HSEsol gives AuBi (P6<sub>3</sub>/mmc) a V/N of 24.7 Å³/atom.
HSE06 hybrid DFT gives ordered Ba<sub>0.5</sub>Ca<sub>0.5</sub>AgSF (P4mm) a V/N of 19.2 Å³/atom.
DFT (PBEsol) gives Ba<sub>2</sub>MnO<sub>4</sub> (I4/mmm) (remark: not the ground state) a V/N of 14.2 Å³/atom.
DFT (PBEsol) gives Na<sub>2</sub>S<sub>2</sub>Sr (P-3m1) a V/N of 24.2 Å³/atom.
BEEF-vdW predicts that Ag<sub>4</sub>MgNiPd<sub>3</sub> (Imm2) has a V/N of 16.6 Å³/atom.
r2SCAN meta-GGA gives CoN<sub>2</sub>Sr (Cmce) a V/N of 13.9 Å³/atom.
r2SCAN meta-GGA predicts that NbO<sub>10</sub>Ta<sub>2</sub>V (Pm) has a V/N of 16.5 Å³/atom.
As measured, Pd (Fm-3m) has a volume of 14.71 Å³/atom (diffraction). r2SCAN meta-GGA predicts that hexagonal close-packed palladium has a V/N of 15.1 Å³/atom.
r²SCAN+D3(BJ) gives GeC (P-6m2) a V/N of 12.0 Å³/atom.
r2SCAN meta-GGA gives MgRu<sub>5</sub>Y<sub>6</sub> (Immm) a V/N of 20.4 Å³/atom.
MACE-MPA-0 (machine-learned potential) gives In<sub>2</sub>SbSe (P4/mmm) a V/N of 27.2 Å³/atom.
r2SCAN meta-GGA gives NaCa3Bi2H (Immm) a V/N of 26.7 Å³/atom.
r2SCAN meta-GGA predicts that In<sub>5</sub>NiY<sub>3</sub> (P-62m) has a V/N of 23.5 Å³/atom.
DFT (PBEsol) predicts that AlCo<sub>5</sub>Nb<sub>2</sub> (C222) has a V/N of 12.2 Å³/atom.
r2SCAN meta-GGA gives Sr2MgZn (P4/mmm) a V/N of 32.9 Å³/atom.
DFT (PBEsol) gives Na5H4F (C2/m) a V/N of 13.4 Å³/atom.
DFT (PBEsol) gives AuS<sub>3</sub>ThTl (Cmcm) a V/N of 24.6 Å³/atom.
OFR2 gives ordered BeGe<sub>0.5</sub>Si<sub>0.5</sub>As<sub>2</sub> (I-4) a V/N of 19.3 Å³/atom.
r2SCAN meta-GGA predicts that BaN3Cl (P21/m) has a V/N of 19.4 Å³/atom.
HSE06 hybrid DFT predicts that Ca<sub>2</sub>N<sub>2</sub>Sr (P-3m1) has a V/N of 18.5 Å³/atom.
DFT (PBEsol) gives NNiOPr (Pmmm) a V/N of 11.6 Å³/atom.
Measurements on CoTe2 (Pnnm) find a volume of 21.60 Å³/atom (diffraction). DFT (PBEsol) gives cobalt ditelluride (C2/m) a V/N of 21.0 Å³/atom.
HISS gives BC<sub>3</sub>Ca<sub>4</sub>Ru<sub>4</sub> (I4mm) a V/N of 19.8 Å³/atom.
HSE06 hybrid DFT gives Cd<sub>3</sub>SeTe<sub>2</sub> (Cc) a V/N of 33.1 Å³/atom.
rMS-RPBEl predicts that Al5NP3As (Imm2) has a V/N of 18.7 Å³/atom.
r2SCAN meta-GGA gives MnCo2Sn3 (Cmmm) a V/N of 17.8 Å³/atom.
As measured, SiO2 (P3121) has a volume of 12.58 Å³/atom (diffraction). PET-MAD-S 1.6 (machine-learned potential) predicts that silicon dioxide (R32) has a V/N of 16.0 Å³/atom.
MACE-MPA-0 (machine-learned potential) predicts that C<sub>2</sub>CaCoFe (I-4m2) has a V/N of 11.7 Å³/atom.
r²SCAN+SOC gives ZrTa7C4 (P3m1) a V/N of 14.1 Å³/atom.
r2SCAN meta-GGA predicts that NaCu4SeS3 (P3m1) has a V/N of 17.3 Å³/atom.
rVV10 gives InGeS3 (C2/m) a V/N of 23.5 Å³/atom.
DFT (PBEsol) gives Ag<sub>2</sub>Cu (Fmmm) a V/N of 14.9 Å³/atom.